Simulation summary

## RbHgBiCl6 in P312, No. 149
PBEsol results
cell volume per atom: 33.5 Å³/atom

## Sn5GeSi4C2 in Cm, No. 8, (001)-plane biaxial strain: -2%
PBEsol results
cell volume per atom: 20.9 Å³/atom

## W7Ge in Pm-3
PBEsol results
cell volume per atom: 15.6 Å³/atom

## TiMo2Ga in P4/mmm
PET-OMat-S (machine-learned potential) results
cell volume per atom: 15.5 Å³/atom

## Mo3W2Al in P4/mmm, No. 123
PBEsol results
cell volume per atom: 15.4 Å³/atom

## TaV3Ga2C2 in P3m1, No. 156
HSE06 results
cell volume per atom: 12.3 Å³/atom

## YHfN2 in R-3m, No. 166
r2SCAN+SOC results
cell volume per atom: 12.9 Å³/atom

## Hf3ZrC2N2 in P4/mmm, No. 123
r²SCAN results
cell volume per atom: 12.2 Å³/atom

## Cs3RbO4 in C2, No. 5
PBEsol results
cell volume per atom: 24.3 Å³/atom

## Ba3Ti2S6 in I4/mmm, No. 139, (001)-plane biaxial strain: +1%
r²SCAN results
remark: doubtful
cell volume per atom: 26.2 Å³/atom

## Ca2GeO4 in Fddd
PET-OMat-S (machine-learned potential) results
cell volume per atom: 14.4 Å³/atom
experiment: Ca2GeO4 (Pnma): volume 14.46 Å³/atom (295 K, diffraction)

## Cu3HgAl8 in Pm-3m
r²SCAN results
cell volume per atom: 16.7 Å³/atom

## TaAl2 in Pmmn, No. 59
optB88-vdW results
cell volume per atom: 17.1 Å³/atom

## Li2TiI6 in R-3, No. 148
r2SCAN+rVV10+SOC results
cell volume per atom: 32.3 Å³/atom

## ZrPb2S5Se in P3m1
rVV10 results
cell volume per atom: 25.0 Å³/atom

## Sr2NbO4 in I4/mmm
r²SCAN results
cell volume per atom: 14.6 Å³/atom

## BaGa2Te4 in Cccm, No. 66
PBEsol results
cell volume per atom: 33.9 Å³/atom

## Ta3NbVN5 in P3m1, No. 156
r2SCAN-L results
cell volume per atom: 10.5 Å³/atom

## Pt2SSe3 in Cm, at 6 GPa
rVV10 results
cell volume per atom: 19.2 Å³/atom

## Ta3W2Nb in Cmm2
TM results
cell volume per atom: 17.1 Å³/atom

## Rb6Au4BrCl in I4/mmm, No. 139
PBEsol+D3 results
cell volume per atom: 29.2 Å³/atom

## InCu in P6_3/mmc, No. 194
AM05 results
cell volume per atom: 18.3 Å³/atom

## Sc2InO in R-3m, No. 166
SevenNet-0 (machine-learned potential) results
remark: doubtful: it relaxed to a cell whose proportions differ from the given one's by over 8%
cell volume per atom: 16.7 Å³/atom

## GeSi10C in P3m1, No. 156, (0001)-plane biaxial strain: -3%
GFN1-xTB (tight binding) results
cell volume per atom: 19.5 Å³/atom

## HfSn2S5Se in Cm, No. 8
PET-MAD-S 1.6+D3(BJ) (machine-learned potential) results
cell volume per atom: 23.3 Å³/atom

## Co2PtPd in P4/mmm, No. 123
SevenNet-0 (machine-learned potential) results
cell volume per atom: 13.5 Å³/atom

## In3Al3Sb2As4 in P3m1, -1% biaxial strain in the (11-20) plane
MACE-MPA-0 (machine-learned potential) results
cell volume per atom: 28.2 Å³/atom

## YP2 in P6/mmm, No. 191
r²SCAN results
cell volume per atom: 18.7 Å³/atom

## Hf2TiSiO8 in Cmm2
PET-OMat-S (machine-learned potential) results
cell volume per atom: 11.0 Å³/atom

## ZrTiTe4 in P2/m, No. 10, (100)-plane biaxial strain: -1.2%
r2SCAN+D3(BJ) results
cell volume per atom: 28.3 Å³/atom

## Nb3WO8 in Pm-3m, No. 221
LDA results
cell volume per atom: 9.8 Å³/atom

## Ni4SeTe3 in R3m
r²SCAN results
cell volume per atom: 21.5 Å³/atom